DFT results

Q: What does DFT-r2SCAN give for AgInTe2 (I-42d)?
A: The lowest zone-center optical phonon frequency (negative if imaginary) is 29.43 cm^-1.

Task: estimate the MACE-MPA-0 (machine-learned potential) result for anatase-type stannic oxide.
Answer: V/N 14.1 Å3/atom
In the lab, SnO2 (P42/mnm) shows a volume of 11.97 Å³/atom (diffraction).

Task: estimate the PET-OMat-S (machine-learned potential) result for Co<sub>3</sub>Ag (Pmmm) (+1.5% biaxial strain parallel to (001)).
Answer: E<sub>strained</sub> − E<sub>unstrained</sub> 4.022 meV/atom and avg. in-plane stress (+ = tension) 3.389 GPa

Task: estimate the DFT-PBEsol result for CdInAlO<sub>4</sub> (R3m) (+0.75% biaxial strain parallel to (0001)) (remark: doubtful).
Answer: direction-averaged hole mass m<sub>h</sub> (harmonic mean) 2.724 m0

Q: What does PET-OMat-S+D3(BJ) (machine-learned potential) give for In2GaAlN4 (Pc) (-0.8% biaxial strain in the (001) plane)?
A: The V/N is 13.0 Å3/atom.

Q: What does DFT-PBEsol give for InAl<sub>2</sub>As<sub>3</sub> (I-4m2)?
A: The ρ<sub>calc</sub> is 4.436 g/cm^3, the mean nearest-neighbor separation is 2.493 Å, the a-axis lattice constant is 4.113 Å, the lattice parameter c is 17.42 Å and the mean bond length between the As site and its 4 nearest neighbours is 2.519 Å.

Task: estimate the DFT-PBE result for GeSi<sub>2</sub>O<sub>6</sub> (C2) (+1% biaxial strain parallel to (001)).
Answer: E<sub>strained</sub> − E<sub>unstrained</sub> 0.444 meV/atom and avg. in-plane stress (+ = tension) 0.800 GPa

Q: What does PBE+D3(BJ) give for Nb<sub>2</sub>Sn<sub>2</sub>S<sub>3</sub>Se<sub>5</sub> (P3m1)?
A: The ρ<sub>calc</sub> is 5.857 g/cm^3, the mean nearest-neighbor separation is 2.609 Å, the a-axis lattice constant is 3.533 Å, the lattice parameter c is 23.97 Å and the mean bond length between the Sn site and its 6 nearest neighbours is 2.661 Å.

Task: estimate the r²SCAN0 result for W<sub>4</sub>S<sub>5</sub>Se<sub>3</sub> (Pm) (Pm configuration, 35% heteroatomic pairs) (remark: doubtful: it includes the strain energy of another functional's geometry).
Answer: total energy with respect to the Pm configuration with 45% unlike-atom pairs 6.444 meV/atom

Q: What does PET-OMat-S (machine-learned potential) give for Mg5S3Se2 (R3m)?
A: The G<sub>Hill</sub> is 17.25 GPa, the VRH Young's modulus is 46.40 GPa, the c<sub>11</sub> is 77.55 GPa, the c<sub>12</sub> is 38.00 GPa, the c<sub>13</sub> is 33.05 GPa and the c<sub>33</sub> is 85.00 GPa.

Task: estimate the PBE+D3 result for Ga<sub>4</sub>P<sub>3</sub>Sb (Amm2) (constrained to the In<sub>4</sub>P<sub>3</sub>Sb lattice).
Answer: calculated band gap 0.00 eV

Task: estimate the DFT-PBE result for Sc<sub>2</sub>Ga<sub>2</sub>SiO<sub>8</sub> (C2/m).
Answer: electron effective mass m* 0.46 m0